Gd2BiO2 (I4/mmm): theory against experiment

### Néel temperature
| source | value | notes |
|---|---|---|
| r2SCAN | 16 K | calculated |
| experiment | 10.1 K | ThCr2Si2 type |

### Curie-Weiss temperature
| source | value | notes |
|---|---|---|
| r2SCAN | -37 K | calculated |
| experiment | -25 K | ThCr2Si2 type |

### Lattice constant c
| source | value | notes |
|---|---|---|
| PBEsol | 13.49 Å | calculated |
| experiment | 13.42 Å | powder |